Simulation summary

## HfOs in Pm-3m
r2SCAN meta-GGA results
volume per atom: 17.1 Å^3/atom
experimental value: volume 16.99 Å³/atom (diffraction)

## Ni2In-type MnCoSi
r2SCAN meta-GGA results
magnetization M: 0.00 μB/atom